BaAs [P-62m]
functional: HSE06 hybrid DFT
theoretical band gap: 0.95 eV

spinel Ga2CoO4, temperature: 300
functional: DFT (PBEsol)
remark: without scattering by spins
lattice thermal conductivity in its best direction at 300 K by the Boltzmann equation in PBEsol: 20.90 W/(m K)
mean lattice thermal conductivity with one isotope of each element at 300 K by the Boltzmann equation in PBEsol: 21.01 W/(m K)
lattice thermal conductivity along a at 300 K by the Boltzmann equation in PBEsol: 20.90 W/(m K)
lattice thermal conductivity along b at 300 K by the Boltzmann equation in PBEsol: 20.90 W/(m K)
lattice thermal conductivity along c at 300 K by the Boltzmann equation in PBEsol: 20.90 W/(m K)
expt.: thermal conductivity 13.4 W/(m K) (spinel, single crystal, 298 K)

calciotantite (Ta4CaO11)
functional: r²SCANh
theoretical least direct gap: 5.02 eV
density: 7.63 g/cm³
energy above competing phases: -16 meV/atom
expt.: band gap 4.5 eV (optical transmission), density 7.6 g/cm³ (X-ray density)

SbTeS3 [P21/m], (113) surface
functional: r²SCAN+rVV10
surface energy: 0.09 J/m2